Within PBE+U, La3Mn5TiO14 (P321) is found to have a highest spin magnetic moment among all atomic sites of 4.260 μ_B. orthorhombic Pb₂S₂SeSn (Imm2) (+3% (001) biaxial strain) was studied in r2SCAN, where its mean atomic volume equals 28 Å^3/atom. tetragonal PdTi₂Zn (P4/mmm) (-1% (001) biaxial strain) was studied in PBEsol, where its lattice strain Δd/d_0 of the (001) planes equals 1.605 %. Within PBE, fcc Ca (Fm-3m) (-3% uniaxial strain along [001], other dimensions held) is found to have a mean NN distance of 3.851 Å, a shortest Ca–neighbor distance in the first coordination shell of 3.851 Å and a longest center-to-vertex distance in the Ca coordination polyhedron of 3.909 Å. Within PBEsol, cubic As₃Ba₄ (I-43d) (remark: doubtful) is found to have an electronic density of states near the Fermi level (within about 0.4 eV) of 0.652 states/eV per atom. hexagonal Ge₂Pd₆Si (P-62m) (P-62m ordering, 50% unlike pairs) was studied in PBE, where its a-axis length equals 6.676 Å, its cell parameter along the c axis equals 3.512 Å, its mass per unit volume equals 9.944 g cm⁻³ and its mean NN distance equals 2.521 Å. Within SCAN, orthorhombic GaInN₄Sc₂ (Pmm2) (+1% (001) biaxial strain) is found to have an electron band mass of 0.32 m0. cubic Cd₂CsF₆Rb (Fm-3m) (+2% uniaxial deformation along [111], cell otherwise fixed) was studied in PW91 (remark: doubtful), where its reciprocal of the direction-averaged inverse hole effective mass equals 1.043 m0. Experimentally, HfN (Fm-3m) has a bulk modulus of 260 GPa. rock-salt HfN (Fm-3m) was studied in r²SCAN+SOC, where its compression modulus equals 284 GPa. Within LDA, monoclinic Si₄TiV (P2/c) (under uniaxial strain of -1% in the [100] direction) is found to have a mean atomic volume of 13 Å^3/atom. monoclinic Mo₃S₆Se₂W (Pm) was studied in GFN1-xTB (tight binding) (remark: doubtful: it relaxed to a cell whose proportions differ from the given one's by over 8%; without LO-TO splitting), where its highest Γ-point phonon frequency equals 413 cm⁻¹. Within LDA, monoclinic GeSbScTe₄ (P2) (remark: doubtful: it includes the strain energy of another functional's geometry) is found to have a formation energy of -0.4 eV per atom.